{"compound": "sodium lanthanum hafnium oxide (NaLaHf2O6)", "space_group": "I-42m, tetragonal", "system": "pressurized to 4 GPa", "method": "DFT-PBEsol", "unit-cell parameter a [Å]": 5.584, "lattice parameter c [Å]": 8.190, "ρ [g/cm³]": 7.996, "average nearest-neighbor distance [Å]": 2.139, "average distance from the Hf site to its 6 nearest neighbors [Å]": 2.048}
{"compound": "lithium nickel iron oxide (LiNi2FeO4)", "space_group": "P-42_1m, tetragonal", "method": "PBE+U", "unit-cell parameter a [Å]": 7.284, "lattice parameter c [Å]": 3.391}
{"compound": "cadmium mercury sulfide (CdHg4S5)", "space_group": "I-4m2, tetragonal", "system": "under uniaxial strain of +3% in the [110] direction", "method": "DFT-PBE", "unit-cell parameter a [Å]": 4.277, "lattice parameter c [Å]": 29.50, "ρ [g/cm³]": 6.622, "average nearest-neighbor distance [Å]": 2.595, "shortest S–neighbor distance in the first coordination shell [Å]": 2.579, "longest S–X distance (X = first-shell neighbor) [Å]": 2.603}
{"compound": "indium gallium aluminum nitride (InGaAl2N4)", "space_group": "P3m1, trigonal", "system": "(11-20) in-plane biaxial strain of +2%", "method": "DFT-PBEsol", "unit-cell parameter a [Å]": 3.261, "lattice parameter c [Å]": 21.55, "ρ [g/cm³]": 5.010, "average nearest-neighbor distance [Å]": 1.948, "shortest In–neighbor distance in the first coordination shell [Å]": 2.085, "longest In–X distance (X = first-shell neighbor) [Å]": 2.210}
{"compound": "SbTiNbO6", "space_group": "P-1", "system": "+0.5% biaxial strain in the (001) plane", "method": "DFT (r2SCAN)", "unit-cell parameter a [Å]": 4.872, "lattice parameter b [Å]": 5.539, "lattice parameter c [Å]": 8.616, "ρ [g/cm³]": 5.341, "average nearest-neighbor distance [Å]": 1.903, "shortest Ti–neighbor distance in the first coordination shell [Å]": 1.789}
{"compound": "hexagonal lanthanum oxide", "system": "(0001) in-plane biaxial strain of +1%", "observed": "unstrained La2O3 (P-3m1): density = 6500 kg/m³; unstrained La2O3 (hexagonal, P-3m1): a = 3.938, c = 6.136 Å (precipitate in Ti alloy)", "method": "DFT-PBE", "unit-cell parameter a [Å]": 3.977, "lattice parameter c [Å]": 6.108, "ρ [g/cm³]": 6.466, "average nearest-neighbor distance [Å]": 2.458, "shortest La–neighbor distance in the first coordination shell [Å]": 2.386, "longest La–X distance (X = first-shell neighbor) [Å]": 2.748}
{"compound": "tetragonal strontium bismuth tantalate", "system": "(001) in-plane biaxial strain of -2%", "observed": "unstrained SrBi2Ta2O9 (orthorhombic layered perovskite, Cmc21): density = 8.785 g/cm³ (theoretical density from lattice constants); unstrained SrBi2Ta2O9 (I4/mmm): a = 3.927, c = 25.142 Å (diffraction)", "method": "DFT (r2SCAN)", "unit-cell parameter a [Å]": 3.833, "lattice parameter c [Å]": 25.23, "ρ [g/cm³]": 9.064, "average nearest-neighbor distance [Å]": 2.098, "shortest O–neighbor distance in the first coordination shell [Å]": 1.894, "longest O–X distance (X = first-shell neighbor) [Å]": 2.294}
{"compound": "Zn2NCl", "space_group": "R3m, rhombohedral", "method": "PBE+D3(BJ)", "unit-cell parameter a [Å]": 3.443, "lattice parameter c [Å]": 19.29, "ρ [g/cm³]": 4.534, "average nearest-neighbor distance [Å]": 2.049, "shortest Cl–neighbor distance in the first coordination shell [Å]": 2.431, "longest Cl–X distance (X = first-shell neighbor) [Å]": 2.431}
{"compound": "inverse spinel iron(II,III) oxide", "observed": "a = 8.37 Å (inverse spinel, X-ray diffraction), density = 5.2 g/cm³ (inverse spinel)", "method": "DFT-PBEsol", "unit-cell parameter a [Å]": 8.267, "ρ [g/cm³]": 5.445, "average nearest-neighbor distance [Å]": 1.905}
{"compound": "Ga7N4P3", "space_group": "R3m, rhombohedral", "method": "DFT-PBEsol", "unit-cell parameter a [Å]": 3.459, "lattice parameter c [Å]": 60.07, "ρ [g/cm³]": 5.099, "average nearest-neighbor distance [Å]": 2.058, "shortest P–neighbor distance in the first coordination shell [Å]": 2.233, "longest P–X distance (X = first-shell neighbor) [Å]": 2.347}
{"compound": "intermetallic Fe2PdNi", "space_group": "P4/mmm, tetragonal", "system": "(001) in-plane biaxial strain of +1.5%", "method": "DFT-PBEsol", "unit-cell parameter a [Å]": 3.669, "lattice parameter c [Å]": 3.623, "ρ [g/cm³]": 9.425, "average nearest-neighbor distance [Å]": 2.578, "shortest Fe–neighbor distance in the first coordination shell [Å]": 2.578, "longest Fe–X distance (X = first-shell neighbor) [Å]": 2.594}
{"compound": "Ta2W3CN4", "space_group": "P-6m2", "system": "+1% biaxial strain in the (11-20) plane", "method": "DFT (r2SCAN)", "unit-cell parameter a [Å]": 2.937, "lattice parameter c [Å]": 14.53, "ρ [g/cm³]": 15.14, "average nearest-neighbor distance [Å]": 2.192, "shortest Ta–neighbor distance in the first coordination shell [Å]": 2.219, "longest Ta–X distance (X = first-shell neighbor) [Å]": 2.335}
{"compound": "Ba3B6Ge2O16", "space_group": "P-1, triclinic", "system": "(001) in-plane biaxial strain of +1%", "method": "DFT-PBEsol", "unit-cell parameter a [Å]": 5.147, "lattice parameter b [Å]": 7.722, "lattice parameter c [Å]": 8.605, "ρ [g/cm³]": 4.489, "average nearest-neighbor distance [Å]": 1.603, "shortest O–neighbor distance in the first coordination shell [Å]": 1.345}
{"compound": "CoCl2 (cobalt chloride)", "system": "two-dimensional crystal", "method": "DFT-PBEsol", "unit-cell parameter a [Å]": 3.421, "average nearest-neighbor distance [Å]": 2.387, "z_max − z_min of the atomic positions [Å]": 2.680}
{"compound": "lithium yttrium silver phosphide (LiYAgP2)", "space_group": "Pmmm, orthorhombic", "system": "under uniaxial strain of +1% in the [010] direction", "method": "DFT-PBEsol", "unit-cell parameter a [Å]": 3.844, "lattice parameter b [Å]": 3.945, "lattice parameter c [Å]": 5.539, "ρ [g/cm³]": 5.253, "average nearest-neighbor distance [Å]": 2.501, "shortest P–neighbor distance in the first coordination shell [Å]": 2.208}
{"compound": "tantalum telluride (Ta3Te4)", "space_group": "C2/m, monoclinic", "method": "DFT-PBE", "unit-cell parameter a [Å]": 15.14, "lattice parameter b [Å]": 3.570, "lattice parameter c [Å]": 6.818, "ρ [g/cm³]": 10.39, "average nearest-neighbor distance [Å]": 2.789, "lattice angle β of the conventional cell [°]": 114.0}
{"compound": "Zn2SSe", "space_group": "P3m1, trigonal", "system": "(0001) in-plane biaxial strain of +1.5%", "method": "DFT (r2SCAN)", "unit-cell parameter a [Å]": 3.961, "lattice parameter c [Å]": 6.356, "ρ [g/cm³]": 4.649, "average nearest-neighbor distance [Å]": 2.378, "shortest Zn–neighbor distance in the first coordination shell [Å]": 2.340, "longest Zn–X distance (X = first-shell neighbor) [Å]": 2.462}
{"compound": "Ga5P2As3", "space_group": "R3m, rhombohedral", "system": "under uniaxial strain of +1.5% in the [11-20] direction", "method": "DFT-PBEsol", "unit-cell parameter a [Å]": 3.940, "lattice parameter c [Å]": 48.14, "ρ [g/cm³]": 4.845, "average nearest-neighbor distance [Å]": 2.392, "shortest Ga–neighbor distance in the first coordination shell [Å]": 2.357, "longest Ga–X distance (X = first-shell neighbor) [Å]": 2.451}
{"compound": "intermetallic Au6In4SnBi", "space_group": "C2/m, monoclinic", "system": "(010) in-plane biaxial strain of -1.2%", "method": "DFT-PBE", "unit-cell parameter a [Å]": 14.54, "lattice parameter b [Å]": 5.094, "lattice parameter c [Å]": 9.421, "ρ [g/cm³]": 11.74, "average nearest-neighbor distance [Å]": 2.865, "shortest Au–neighbor distance in the first coordination shell [Å]": 2.838}
{"compound": "K2NaGaP2", "space_group": "Ibam", "system": "+1.5% uniaxial strain along [010]", "observed": "K2NaGaP2 (Ibam): a = 6.613, b = 14.49, c = 6.401 Å (diffraction, on the paper's own axes); unstrained K2NaGaP2 (orthorhombic, Ibam): density = 2.521 g/cm³ (X-ray density)", "method": "DFT-PBE", "unit-cell parameter a [Å]": 6.613, "lattice parameter b [Å]": 14.85, "lattice parameter c [Å]": 6.415, "ρ [g/cm³]": 2.455, "average nearest-neighbor distance [Å]": 2.804, "shortest P–neighbor distance in the first coordination shell [Å]": 2.483}
{"compound": "intermetallic Co2AgPd", "space_group": "P2/m, monoclinic", "system": "FM spin arrangement", "method": "DFT-PBEsol", "unit-cell parameter a [Å]": 4.576, "lattice parameter b [Å]": 2.656, "lattice parameter c [Å]": 4.605, "ρ [g/cm³]": 10.45, "average nearest-neighbor distance [Å]": 2.646, "lattice angle β of the conventional cell [°]": 109.5}
{"compound": "intermetallic NiCu4Al2", "space_group": "R3m, rhombohedral", "method": "DFT-PBE", "unit-cell parameter a [Å]": 2.683, "lattice parameter c [Å]": 42.93, "ρ [g/cm³]": 6.830, "average nearest-neighbor distance [Å]": 2.542, "shortest Ni–neighbor distance in the first coordination shell [Å]": 2.458, "longest Ni–X distance (X = first-shell neighbor) [Å]": 2.683}
{"compound": "Fe7Co4Ni3", "space_group": "P4/mmm", "system": "-0.75% uniaxial strain along [001]", "method": "DFT-PBEsol", "unit-cell parameter a [Å]": 2.863, "lattice parameter c [Å]": 18.76, "ρ [g/cm³]": 8.666, "average nearest-neighbor distance [Å]": 2.425, "shortest Ni–neighbor distance in the first coordination shell [Å]": 2.428, "longest Ni–X distance (X = first-shell neighbor) [Å]": 2.863}
{"compound": "tantalum niobium tungsten carbide (Ta2NbWC4)", "space_group": "P-6m2, hexagonal", "system": "(0001) in-plane biaxial strain of -3%", "method": "DFT (r2SCAN)", "unit-cell parameter a [Å]": 2.923, "lattice parameter c [Å]": 11.59, "ρ [g/cm³]": 13.30, "average nearest-neighbor distance [Å]": 2.204, "shortest C–neighbor distance in the first coordination shell [Å]": 2.180, "longest C–X distance (X = first-shell neighbor) [Å]": 2.265}